compound; symmetry; experiment; theory; result
DyPtSi; Pnma, orthorhombic; volume = 18.26 Å³/atom (diffraction); DFT-r2SCAN; volume 19 Å³/atom
Mn3P; I-4; density = 6.698 g/cm³ (X-ray); DFT-r2SCAN; "density 6.20 g/cm³; energy above competing phases 24 meV/atom; cohesive energy 3.66 eV/atom; states at Fermi level 0.60 per eV per atom"
LiTaTeO6; R3, rhombohedral; -; r2SCAN, quasi-harmonic to first order; "mean linear thermal expansion at 300 K by r2SCAN 8.3 10⁻⁶/K; mean linear thermal expansion from 300 to 1000 K by r2SCAN 10.3 10⁻⁶/K; mean Grüneisen parameter at 300 K by r2SCAN 1.09; thermal pressure coefficient at 300 K by r2SCAN 2.91 MPa/K; thermal expansion along a at 300 K by r2SCAN 12.1 10⁻⁶/K; thermal expansion along b at 300 K by r2SCAN 12.1 10⁻⁶/K"
Sr2AuTaO6; P21/m, monoclinic; -; DFT-r2SCAN; "density 7.60 g/cm³; energy above competing phases 72 meV/atom; cohesive energy 5.69 eV/atom"